First-principles data

Formula & Symmetry & System & Method & Volume [Å³/atom] & expt. \\
\hline
orthorhombic Ge2NiPt & Pmc21, #26 & +1.2% (001) biaxial strain & DFT-PBEsol & 15 & - \\
rhombohedral Co3GeIrSi3 & R3, #146 & P = 4.5 GPa & SevenNet-l3i5 (machine-learned potential) & 12 & - \\
tetragonal Ge3Sn & P-4m2, #115 & uniaxial strain ∥ [110]: -2.4% & TPSS & 26 & - \\
orthorhombic HfSi4TaTi2 & Pmmm, #47 & - & DFT-PBEsol & 15 & - \\
rhombohedral Co2MnO6Ti & R3, #146 & - & DFT-PBEsol & 9 & - \\
orthorhombic CSi5 & Imm2, #44 & P = 2 GPa & PET-OMat-S (machine-learned potential) & 16 & - \\
tetragonal Bi2EuNi2 & P4/nmm, #129 & - & PBE+U & 23 & - \\
trigonal Ca3SSi & P3m1, #156 & P = 2 GPa & DFT (r2SCAN) & 26 & - \\
orthorhombic PbSSeSn & Amm2, #38 & - & DFT (r2SCAN) & 27 & - \\
monoclinic Al6GaN8Sc & C2/m, #12 & - & SCAN & 9 & - \\
luzonite AlAs4Ga3 & P-43m, #215 & P = 2 GPa & PET-OMAD-S (machine-learned potential) & 22 & - \\
hexagonal AlGaIn2O6 & P-6m2, #187 & +3.6% (0001) biaxial strain & MACE-MPA-0 (machine-learned potential) & 12 & - \\
Li2AgF3 & P63/mcm & - & PET-MAD-S 1.6 (machine-learned potential) & 11 & - \\
β-Zr & Im-3m, #229 & - & DFT-PBEsol & 22 & volume 23.72 Å³/atom (diffraction) \\
tetragonal O3Sn2Zn & P4/nmm, #129 & P = 1 GPa & DFT (LDA) & 16 & - \\
InGaP2 & P3m1 & - & PET-MAD-S 1.6 (machine-learned potential) & 23 & - \\